We ran DFT (r2SCAN) on the (001) tetragonal CsO$_{2}$ surface (I4/mmm) (17.9 Å slab) and found that its near-Fermi-level density of states (DOS, window half-width ≈ 0.2 eV) is 2.381 states/eV per atom.
When the (010) Au$_{3}$GaSn surface (P2$_{1}$/m) (8.4 Å slab) is calculated with r2SCAN+SOC, the near-Fermi-level density of states (DOS, window half-width ≈ 0.2 eV) is 0.352 states/eV per atom.
We ran mBEEF on the (0001) surface of Pu2TaRh9 (P-3m1) (6.8 Å film) and found that its near-Fermi-level density of states (DOS, window half-width ≈ 0.2 eV) is 3.014 states/eV per atom.
When MnRh$_{2}$Sb (I4/mmm) is calculated with DFT-PBEsol, the near-Fermi-level density of states (DOS, window half-width ≈ 0.2 eV) is 0.353 states/eV per atom, the Fermi velocity averaged over the Fermi surface is 5.324 10⁵ m/s, the degree of spin polarisation around E$_{F}$ is 12.44 %, the modulus of rigidity (Hill average) is 76.39 GPa, the polycrystalline Young's modulus (Hill) is 203.1 GPa and the elastic stiffness c11 is 266.8 GPa.
When the (001) TiPtAu surface (P4/nmm) (8.5 Å slab) is calculated with AM05, the near-Fermi-level density of states (DOS, window half-width ≈ 0.2 eV) is 0.986 states/eV per atom.
We ran DFT (LDA) on the (100) TiV$_{5}$ surface (Cmmm) (4.3 Å slab) and found that its near-Fermi-level density of states (DOS, window half-width ≈ 0.2 eV) is 1.108 states/eV per atom.
When the (110) Zr$_{3}$Ti$_{2}$Zn surface (P4/mmm) (4.3 Å slab) is calculated with DFT (LDA), the near-Fermi-level density of states (DOS, window half-width ≈ 0.2 eV) is 1.149 states/eV per atom.
We ran optB88-vdW on the (11$\bar{2}$0) BaMgCu$_{2}$ surface (P6$_{3}$/mmc) (9.0 Å slab) and found that its near-Fermi-level density of states (DOS, window half-width ≈ 0.2 eV) is 0.561 states/eV per atom.
We ran DFT (r2SCAN) on the (001) MgIrO$_{4}$ surface (P2$_{1}$/c) (10.0 Å slab) and found that its near-Fermi-level density of states (DOS, window half-width ≈ 0.2 eV) is 0.681 states/eV per atom.
We ran hybrid DFT (HSE06) on η-Mn$_{3}$N$_{2}$ (I4/mmm) (remark: not the ground state) and found that its near-Fermi-level density of states (DOS, window half-width ≈ 0.2 eV) is 0.249 states/eV per atom, its degree of spin polarisation around E$_{F}$ is -27.41 % and its largest on-site spin moment is 3.688 μB. Experimentally, it has an ordered moment of 3.4 μB (for Mn, 11 K, neutron powder diffraction).
When a (0001) film of Co (about 10 Å thick, with Rh for the outermost Co) is calculated with DFT (r2SCAN), the near-Fermi-level density of states (DOS, window half-width ≈ 0.2 eV) is 0.923 states/eV per atom, the degree of spin polarisation around E$_{F}$ is -51.39 % and the largest on-site spin moment is 2.047 μB.
We ran hybrid DFT (HSE06) on MoIr (P4/mmm) and found that its near-Fermi-level density of states (DOS, window half-width ≈ 0.2 eV) is 0.374 states/eV per atom and its Fermi velocity averaged over the Fermi surface is 9.387 10⁵ m/s.
We ran DFT-PBEsol on Co3Pt5 (P4/mmm) and found that its near-Fermi-level density of states (DOS, window half-width ≈ 0.2 eV) is 0.976 states/eV per atom, its degree of spin polarisation around E$_{F}$ is -53.13 %, its modulus of rigidity (Hill average) is 118.3 GPa, its polycrystalline Young's modulus (Hill) is 308.3 GPa, its elastic stiffness c11 is 480.5 GPa and its elastic stiffness c12 is 123.0 GPa.
We ran HSEsol on the (010) surface of Ir5Pt (Cmmm) (17.3 Å film) and found that its near-Fermi-level density of states (DOS, window half-width ≈ 0.2 eV) is 0.881 states/eV per atom.
When HfZrGe$_{2}$ (Pmc2$_{1}$) is calculated with DFT (r2SCAN), the near-Fermi-level density of states (DOS, window half-width ≈ 0.2 eV) is 0.196 states/eV per atom.
When Hf3ZrC2Sn2 (P3m1) is calculated with DFT (r2SCAN), the near-Fermi-level density of states (DOS, window half-width ≈ 0.2 eV) is 0.363 states/eV per atom.
We ran DFT (r2SCAN) on the (10$\bar{1}$0) Sc$_{2}$Pd$_{4}$ZnIn surface (R$\bar{3}$m) (5.2 Å slab) and found that its near-Fermi-level density of states (DOS, window half-width ≈ 0.2 eV) is 0.452 states/eV per atom.
When AgAuCuSn (P2$_{1}$/m) is calculated with hybrid DFT (HSE06), the near-Fermi-level density of states (DOS, window half-width ≈ 0.2 eV) is 0.245 states/eV per atom.
We ran OFR2 on HfNbNiSi2 (C2/m) and found that its near-Fermi-level density of states (DOS, window half-width ≈ 0.2 eV) is 0.510 states/eV per atom.
When the (110) Nb$_{2}$VW surface (Fm$\bar{3}$m) (4.5 Å slab) is calculated with hybrid DFT (HSE06), the near-Fermi-level density of states (DOS, window half-width ≈ 0.2 eV) is 1.265 states/eV per atom.
When the (10$\bar{1}$0) Ca$_{2}$Cu$_{3}$Zn surface (P6$_{3}$/mmc) (13.8 Å slab) is calculated with SOGGA, the near-Fermi-level density of states (DOS, window half-width ≈ 0.2 eV) is 0.551 states/eV per atom.
We ran DFT (r2SCAN) on Ca4LaSe5 (I4/mmm) and found that its near-Fermi-level density of states (DOS, window half-width ≈ 0.2 eV) is 0.165 states/eV per atom.
When ScAuIn (P6$_{3}$/mmc) is calculated with r2SCAN+SOC, the near-Fermi-level density of states (DOS, window half-width ≈ 0.2 eV) is 0.465 states/eV per atom.
We ran rev-vdW-DF2 on HfTi$_{2}$Ga$_{2}$ (P4/mbm) and found that its near-Fermi-level density of states (DOS, window half-width ≈ 0.2 eV) is 1.008 states/eV per atom.
We ran hybrid DFT (HSE06) on a (100) film of Rh$_{4}$NiZn (~13 Å thick, indexed on the ordered crystal's axes, outermost Ni replaced by Pt) and found that its near-Fermi-level density of states (DOS, window half-width ≈ 0.2 eV) is 0.747 states/eV per atom.
When the (100) Ti$_{3}$Ga surface (Pmmn) (9.2 Å slab) is calculated with r2SCAN+rVV10, the near-Fermi-level density of states (DOS, window half-width ≈ 0.2 eV) is 1.071 states/eV per atom.
When the (010) CaAg$_{3}$Ga$_{3}$ surface (P2$_{1}$/m) (8.7 Å slab) is calculated with hybrid DFT (HSE06), the near-Fermi-level density of states (DOS, window half-width ≈ 0.2 eV) is 0.352 states/eV per atom.
We ran DFT-PBEsol on the (11$\bar{2}$0) BaPdCuSi surface (R3m) (4.2 Å slab) and found that its near-Fermi-level density of states (DOS, window half-width ≈ 0.2 eV) is 0.855 states/eV per atom.
We ran r2SCAN+SOC on Nb$_{6}$CN$_{2}$ (P$\bar{3}$1m) and found that its near-Fermi-level density of states (DOS, window half-width ≈ 0.2 eV) is 0.337 states/eV per atom.
When the (111) Ca$_{8}$Rh surface (Fm$\bar{3}$m) (19.1 Å slab) is calculated with MGGAC (remark: doubtful), the near-Fermi-level density of states (DOS, window half-width ≈ 0.2 eV) is 0.769 states/eV per atom.
When a sheet of HfTe2 (R-3m) (3 layers) is calculated with r2SCAN+D3(BJ), the near-Fermi-level density of states (DOS, window half-width ≈ 0.2 eV) is 0.171 states/eV per atom.
We ran DFT (r2SCAN) on Y$_{6}$FeSn$_{2}$ (P$\bar{6}$2m) and found that its near-Fermi-level density of states (DOS, window half-width ≈ 0.2 eV) is 0.490 states/eV per atom, its degree of spin polarisation around E$_{F}$ is -6.34 % and its largest on-site spin moment is 2.671 μB.